Simulation summary

When a (110)-oriented surface of CrCo2Al (space group Fm-3m) (thickness t = 6.0 Å) is calculated with DFT-PBEsol (remark: doubtful), the net magnetization is 0.3 μB/atom.
We ran DFT-PBE on a (110)-oriented surface of TaCoSb (space group F-43m) (thickness t = 4.2 Å) and found that its net magnetization is 0.3 μB/atom.
We ran DFT-PBEsol on Ta3Mn3Sn2 (space group P-6m2) and found that its net magnetization is 0.6 μB/atom.
We ran DFT-PBEsol on EuZn2P2 (space group P-3m1) and found that its net magnetization is 1.4 μB/atom. Experiment gives EuZn2P2 (P-3m1) a saturation moment per atom of 1.4 μB (trigonal anti-La2O3 (CaAl2Si2) type, single crystal, in a saturating field, magnetisation versus field).
When MnZnS2 (space group P4/mmm) is calculated with DFT-r2SCAN, the net magnetization is 1.2 μB/atom.
We ran DFT (LDA) on a (311)-oriented surface of fcc nickel (thickness t = 5.2 Å) and found that its net magnetization is 0.6 μB/atom.
We ran DFT-PBE on a thin (100)-oriented layer of PdNi5 (slab thickness ca. 8 Å, Miller indices {110} referred to the underlying cubic lattice) and found that its net magnetization is 0.6 μB/atom.
When a (010)-oriented surface of Fe2CoNi (space group Cm) (thickness t = 7.5 Å) is calculated with DFT-PBE, the net magnetization is 2.0 μB/atom.
We ran DFT-PBE on RhCo (space group Amm2) and found that its net magnetization is 1.0 μB/atom.
When a (11-20)-oriented surface of NiPt (space group R-3m) (thickness t = 8.0 Å) is calculated with revPBE, the net magnetization is 0.6 μB/atom.
We ran DFT (LDA) on TiReFeCo (space group P4mm) (remark: doubtful) and found that its net magnetization is 0.5 μB/atom.
When a (110)-oriented surface of L10 iron platinum (thickness t = 11.4 Å) is calculated with DFT-PBE, the net magnetization is 1.6 μB/atom.
We ran DFT-PBE on FeNiSi (space group Cmcm) (remark: not the ground state) and found that its net magnetization is 0.6 μB/atom.
We ran WC on Ti2NbVO8 (space group C222) and found that its net magnetization is 0.2 μB/atom.
When CsRbMnHgF6 (space group F-43m) is calculated with PBEsol+U, the net magnetization is 0.5 μB/atom.
When the (11-20) surface of NiFe (space group P-6m2) (6.2 Å film) is calculated with optB88-vdW, the net magnetization is 1.7 μB/atom.
We ran DFT-PBE on the (0001) surface of Ir2Ni (space group P-3m1) (6.4 Å film) and found that its net magnetization is 0.5 μB/atom.
We ran SCAN on Mn2BiSbSe4I2 (space group Cm) and found that its net magnetization is 1.0 μB/atom.
When a (111)-oriented surface of La2MnGa6 (space group Fm-3m) (thickness t = 5.1 Å) is calculated with DFT (LDA), the net magnetization is 0.2 μB/atom.
When a (11-20)-oriented surface of GdEuO2 (space group R3m) (thickness t = 3.8 Å) is calculated with DFT-PBE, the net magnetization is 3.6 μB/atom.
We ran DFT-PBEsol on a (111)-oriented surface of γ′-TiCo3 (thickness t = 6.1 Å) and found that its net magnetization is 0.7 μB/atom.
When a (0001) film of Gd2O3 (about 12 Å thick, with Se for the outermost O) is calculated with r2SCAN+D3(BJ)-ATM, the net magnetization is 2.8 μB/atom.
We ran WC on chromium vanadate-III and found that its net magnetization is 0.5 μB/atom.
We ran DFT-PBE on the (001) surface of CoCu2 (space group I4/mmm) (11.0 Å film) and found that its net magnetization is 0.5 μB/atom.